Calculated properties

face-centered cubic Co; LDA (VWN); density of states within about 0.4 eV of the Fermi level: 1.231 states/eV per atom; spin polarisation near the Fermi level: -58.56 %; largest spin moment on one atom: 1.646 μB [experimental value: Co (cubic close-packed (fcc), nanocrystalline, Fm-3m): ordered moment 1.8 μB (film, 21.6 nm, for Co, 300 K, SQUID magnetometry)]
double perovskite Ba2CdWO6, Li(Cd), sublattice concentration 1/4; DFT-HSE06 (remark: doubtful); net spin moment of the cell: 1 μB
Pd8InAl2 in P-1, v(Al)⁰, 33-atom cell, chemical potentials of the pure elements; PET-MAD-S 1.6 (machine-learned potential); defect formation energy: 3.35 eV
ordered Zn2.5Cd0.5BPO7 in P1; DFT-PBEsol; hole mass (harmonic mean over directions): 1.904 m_e; energy of mixing from Zn3BPO7 and Cd3BPO7 in the Cm structure: -0.525 meV/atom
HfZrO in P3m1; SevenNet-0 (machine-learned potential) (remark: without LO-TO splitting); top optical phonon: 304 cm⁻¹
BeCu2Cl4 in I-42m, Cu(i)⁰, 35-atom host supercell; optB86b-vdW; net spin moment of the cell: 0.954 μB; largest spin moment on one atom: 0.150 μB
Zr2TiO6(100) surface in P42/mnm, t_film = 9.5 Å; DFT-HSE06; ionization potential: 8.57 eV
MnFeCoPd in P4mm; PET-OMat-S (machine-learned potential) (remark: doubtful: it relaxed to a cell whose proportions differ from the given one's by over 8%); lowest optical phonon at the zone centre (negative if imaginary): 127.3 cm⁻¹
Rb2MnHgCl6 in R-3; DFT-r2SCAN (remark: not the ground state); calculated band gap: 0.70 eV
ordered Mg0.5Cd1.5SnO4 in Imm2, In(Sn), sublattice concentration 1/4; DFT (LDA) (remark: doubtful); net spin moment of the cell: 0.000 μB; largest spin moment on one atom: 0.000 μB
Rh3Ni4, (001) film, about 12 Å thick ({100} on the underlying cubic axes), with Co for the outermost Rh; HISS; net moment: 1.37 μB per atom
BaPdAgZn in R3m; optB86b-vdW (remark: doubtful: it includes the strain energy of another functional's geometry); energy of formation: -0.40 eV per atom
MnCoO4 in C2/m; optB86b-vdW (remark: doubtful: it includes the strain energy of another functional's geometry); energy of formation: -1.41 eV per atom
In2AlPAs2 in P3m1; rVV10; calculated widest gap near the Fermi level: 0.227 eV; calculated gap between filled and empty levels: 0.227 eV
HfIrCoAl in F-43m, (110) surface, 8.7 Å film; DFT-r2SCAN; net moment: 0.27 μB per atom
Sc3NiGa3Si2 in P31m, Ga(Si)⁰, 27-atom cell, chemical potentials of the pure elements; DFT (LDA) (remark: doubtful: it includes the strain energy of another functional's geometry); defect formation energy: -0.05 eV
MgZn2O3(10-10) surface in P-3m1, t_film = 5.2 Å; HSE12s (remark: doubtful: it includes the strain energy of another functional's geometry); surface energy: 2.41 J/m²
Ca3Pt2Ga9 in C2/m, Ca(Pt)⁰, 28-atom cell, chemical potentials of the pure elements; r²SCAN+SOC (remark: doubtful: it includes the strain energy of another functional's geometry); defect formation energy: 1.91 eV
Ba2Zr3O8 in C2/m; MACE-MPA-0 (machine-learned potential); energy of formation: -3.37 eV per atom
alpha-Zn3V2O8, Te(Zn) (site 1 of 2), sublattice concentration 1/6; DFT-HSE06; calculated gap between filled and empty levels: 1.408 eV; net spin moment of the cell: 2 μB; largest spin moment on one atom: 0.945 μB
Ca2RhGeSn in C2/m, v(Ge)⁰, 30-atom cell, chemical potentials of the pure elements; DFT-r2SCAN; defect formation energy: 2.51 eV
NbPt7 in C2/m, neutral Nb-on-Pt antisite (next to 3 Nb and 9 Pt), 32-atom cell, Pt-rich; DFT-r2SCAN; defect formation energy: 2.39 eV
InGa4AsSb4 in Imm2, (100) surface, 4.3 Å film; DFT-HSE06; calculated smallest direct gap: 1.909 eV
CsGaP in Immm; DFT-PBEsol; lowest optical phonon at the zone centre (negative if imaginary): 42.01 cm⁻¹
AuInSn in F-43m, Hg(In), sublattice concentration 1/8; r²SCAN+D3(BJ) (remark: doubtful); density of states within about 0.4 eV of the Fermi level: 0.299 states/eV per atom
In3Ga2Al2As7 in P1, Ga(i)⁰, 28-atom cell, chemical potentials of the pure elements; DFT-HSE06 (remark: doubtful: it includes the strain energy of another functional's geometry); defect formation energy: 3.12 eV
Ta4AlC3 MAX phase, Ge(C) (site 1 of 2), 16.7% Ge substitution; PBEsol+SOC; density of states within about 0.4 eV of the Fermi level: 0.439 states/eV per atom
MgZr6Bi2 in P31m, v(Bi)⁰, 27-atom host supercell; r²SCAN+SOC; density of states within about 0.4 eV of the Fermi level: 0.907 states/eV per atom
ordered Ga0.875Al0.125Se0.625S0.375 in P3m1, Ge(Ga) (site 4 of 7), sublattice concentration 1/21; SevenNet-l3i5 (machine-learned potential) (remark: doubtful: it includes the strain energy of another functional's geometry); substitution energy: 0.85 eV
ordered WSSe0.5Te0.5 in Cm; rev-vdW-DF2 (remark: doubtful); mean electron mass: 0.50 electron masses
ordered RuGe0.5Si0.5(100) surface in P21, t_film = 9.5 Å; DFT (LDA); work function: 4.88 eV
TaSiP in P4/nmm; HISS; calculated band gap: 0.00 eV